First-principles data

Within PBEsol, Cs2HfS3 in P21/m (-1.5% uniaxial strain along [001]) is found to have a total energy per atom referenced to zero strain of 0.931 meV atom⁻¹ and a uniaxial tensile stress (negative in compression) of -0.653 GPa.

Within r²SCAN, Ba2 Cu3 Lu1 O6 in P4/mmm (uniaxially strained by +2.4% along [001]) is found to have a cell volume per atom of 14.8 Å³ per atom. Experiment gives unstrained Ba2 Cu3 Lu1 O6 (P4/mmm) a volume of 14.55 Å³/atom (diffraction).